- Pb$_{2}$ZrTiO$_{6}$ [Pmm2], +0.5% isotropic strain within the (001) plane: r²SCAN volume 14 Å³ per atom
- Rb2PdTe2 [Immm], +3% biaxial strain in the (001) plane: LDA longest distance from Pd to its first shell of neighbours 2.640 Å, strain normal to the (001) plane -1.836 %
- GeTeO$_{4}$ [Cmmm]: MACE-MPA-0+D3(BJ) (machine-learned potential) lowest optical phonon at the zone centre (negative if imaginary) -139.8 cm⁻¹
- La$_{2}$NiIn$_{5}$Ga$_{5}$ [I$\bar{4}$m2]: r²SCAN density of states within about 0.4 eV of the Fermi level 0.328 states/eV per atom
- ScInGa2O6 [R3], +1% uniaxial strain along [1-100]: PBEsol mean transverse strain -0.343 %
- Ge$_{4}$SSe$_{3}$ [Pm], -1% isotropic strain within the (001) plane: WC calculated band gap 0.5 eV [measured: GeS0.25Se0.75 (alloy, Pnma): band gap 1.27 eV (nanostructure, diffuse reflectance)]
- Ga$_{2}$AlAs$_{3}$ [Imm2]: GW (G0W0@PBE) calculated smallest direct gap 1.803 eV
- Fe$_{3}$MnPt$_{3}$Ni [P2/m]: LDA net moment 1.6 μB per atom